First-principles data

1. rhombohedral Sn$_2$Ag$_3$Ni$_3$ (R3m), under 20 GPa pressure: DFT (PBEsol) atomic volume 13.7 Å³ per atom
2. CuO (P42/mmc): DFT-LDA (remark: without LO-TO splitting) highest-frequency Γ mode without LO–TO splitting 566 cm-1 [measured: CuO (monoclinic (tenorite), C2/c): highest zone-centre phonon 625 cm⁻¹ (powder, 300 K, Raman spectroscopy)]